First-principles data

Compound	Space group	System	Method	Remark	Result	expt.
TiCu2Al	Fm-3m	+1.6% biaxial strain in the (001) plane, other dimensions held	MS0	-	DOS within ~0.2 eV of EF 0.407 states/eV per atom; Fermi velocity averaged over the Fermi surface 5.247 10⁵ m/s; energy difference ΔE with respect to the unstrained lattice 4.398 meV per atom; mean in-plane stress σ∥ (positive = tensile) 3.713 GPa	-
orthorhombic GeSi3	Cmcm	(001) biaxial strain, ε = -0.75%	PBEsol on HSE06 bands with spin–orbit coupling	doubtful	directionally averaged electron mobility at 300 K 1129 cm2/V·s; electron mobility (strain-plane average, 300 K) 893.7 cm2/V·s; out-of-plane electron mobility at 300 K under in-plane strain 1600 cm2/V·s; 300 K hole mobility μp, avg. over crystal directions 1316 cm2/V·s; mean mobility of holes parallel to the strained plane at 300 K 1704 cm2/V·s; component of the hole mobility tensor normal to the strained plane at 300 K 539.8 cm2/V·s	-
triclinic In4AlGaP2Sb4	P1	-	r2SCAN meta-GGA	-	cell volume per atom 29.7 Å³ per atom	-
cubic Mg3Cd	Fm-3m	-	SOGGA	-	cell volume per atom 21.2 Å³ per atom	-
MgTaRu2	P4/mmm	-	MACE-MPA-0 (machine-learned potential)	-	minimum optical phonon frequency ω_min at the Γ point (imaginary modes negative) 110.7 cm⁻¹	-
cubic Ru7Co	Fm-3m	-	GGA-PBEsol	-	minimum optical phonon frequency ω_min at the Γ point (imaginary modes negative) 111.6 cm⁻¹	-
cubic CaMgSi (calcium magnesium silicide)	F-43m	-	HLE17	-	harmonic mean of the directional hole effective masses 1.298 m0	-
monoclinic AgP2 (silver diphosphide)	P21/c	-	GGA-PBEsol	-	minimum optical phonon frequency ω_min at the Γ point (imaginary modes negative) 56.32 cm⁻¹; average lattice thermal conductivity at 300 K 1.405 W m⁻¹ K⁻¹; average κL at 300 K (isotopically pure) 1.407 W m⁻¹ K⁻¹	thermal conductivity 1.2 W/(m K) (polycrystal, 295 K, less the electrons' part, lattice part of the measured thermal conductivity)
orthorhombic Si2Ge3C	Imm2	external pressure of 10 GPa	SevenNet-0 (machine-learned potential)	doubtful: it relaxed to a cell whose proportions differ from the given one's by over 8%; without LO-TO splitting	highest optical phonon frequency at Γ 643 cm⁻¹	-
cubic Yb6LuScO2	Fm-3m	-	rMS-RPBEl	-	DOS within ~0.2 eV of EF 0.825 states/eV per atom	-
CaZnGe	Cmcm	-	r²SCAN+rVV10	-	cell volume per atom 21.3 Å³ per atom	-
CuZnBi	Cmcm	-	HSE06 hybrid DFT	doubtful: it includes the strain energy of another functional's geometry	ΔHf 0.01 eV atom⁻¹	-
rhombohedral SrPb3S4	R-3m	-	r2SCAN meta-GGA	without LO-TO splitting	highest optical phonon frequency at Γ 250 cm⁻¹	-
tetragonal CoLi7	I4/mmm	-	r2SCAN meta-GGA	-	calculated VBM–CBM gap 0.00 eV	-
hexagonal Pt3Rh	P-6m2	in the Pt3Au lattice	GGA-PBEsol	-	intraband plasma energy for polarisation parallel to the c axis 4.477 eV; orientationally averaged ρλ figure of merit 5.263 10⁻¹⁶ Ω m²; in-plane ρλ product 4.257 10⁻¹⁶ Ω m²; ρ × λ parallel to the c axis 9.984 10⁻¹⁶ Ω m²	-
tetragonal In2Al2P3As	P-4m2	+3% strain along the [110] axis, no transverse cell relaxation	GGA-PBEsol	-	energy difference ΔE with respect to the unstrained lattice 6.947 meV per atom; applied uniaxial stress (σ > 0 for tension) 3.144 GPa	-
cubic IrSbS	P213	in the CoSbS lattice	SCAN	-	calculated minimum direct energy gap 1.884 eV	-
KMg4Sb3	P4/mmm	-	MS0	-	cell volume per atom 30.9 Å³ per atom	-
CuAl2-type Zr2Ni	-	under uniaxial strain of +0.75% in the [110] direction	HSE06 hybrid DFT	-	minimum optical phonon frequency ω_min at the Γ point (imaginary modes negative) 122.6 cm⁻¹	-
tetragonal Mg2SiTe4	I-42m	-	HLE16	-	average electron effective mass 1.11 m0	-
tetragonal Ba4SrO5	I4/m	[110]–[001] shear strain: +2.25%	GGA-PBEsol	-	minimum optical phonon frequency ω_min at the Γ point (imaginary modes negative) 52.35 cm⁻¹; ε∞ (isotropic average) 4.228; orientationally averaged refractive index in the long-wavelength limit 2.056	-
tetragonal Hf4N3	I4/mmm	in the Nb4N3 lattice	r2SCAN meta-GGA	-	⟨dNN⟩ 2.139 Å; average distance from the Hf site to its first coordination shell 2.180 Å	-
orthorhombic FrK3Br4	Cmmm	-	r2SCAN meta-GGA	doubtful	harmonic mean of the directional hole effective masses 1.469 m0	-
monoclinic Ca2CdIBr5	Cm	under uniaxial strain of +1.2% in the [010] direction	vdW-DF-C09	-	calculated VBM–CBM gap 2.64 eV	-
trigonal ZrTa2Rh9	P-3m1	under uniaxial strain of +1% in the [11-20] direction	r2SCAN meta-GGA	without LO-TO splitting	highest optical phonon frequency at Γ 249 cm⁻¹	-
tetragonal PtS (platinum monosulfide)	P42/m	(001) biaxial strain, ε = +1.5%	r2SCAN meta-GGA	-	minimum optical phonon frequency ω_min at the Γ point (imaginary modes negative) 77.70 cm⁻¹	-
BeCdHgS3	P3m1	-	rMGGAC	-	average electron effective mass 0.22 m0	-
orthorhombic IrPtAl2	Cmmm	-	r2SCAN meta-GGA	-	cell parameter a 5.718 Å; unit cell dimension b 6.734 Å; unit cell dimension c 2.893 Å; crystallographic density Dx 13.16 g/cc; ⟨dNN⟩ 2.640 Å	-
monoclinic Hg2Zn4TeSSe4	C2	[100]–[010] shear strain: +2.4%	PET-MAD-S 1.6 (machine-learned potential)	-	minimum optical phonon frequency ω_min at the Γ point (imaginary modes negative) 26.62 cm⁻¹	-
tetragonal SnSi4C5	I-4m2	-	PET-OMAD-S (machine-learned potential)	-	G_VRH 145.7 GPa; aggregate Young's modulus Y (VRH) 350.2 GPa; c11 428.0 GPa; c12 34.54 GPa; c13 123.7 GPa; c33 342.6 GPa	-
trigonal Hf2ZrCN2	P3m1	+3% strain along the [11-20] axis, no transverse cell relaxation	r2SCAN meta-GGA	-	calculated VBM–CBM gap 0.00 eV	-
monoclinic SnGeSi6	Cm	-	GFN1-xTB (tight binding)	without LO-TO splitting	highest optical phonon frequency at Γ 447 cm⁻¹	-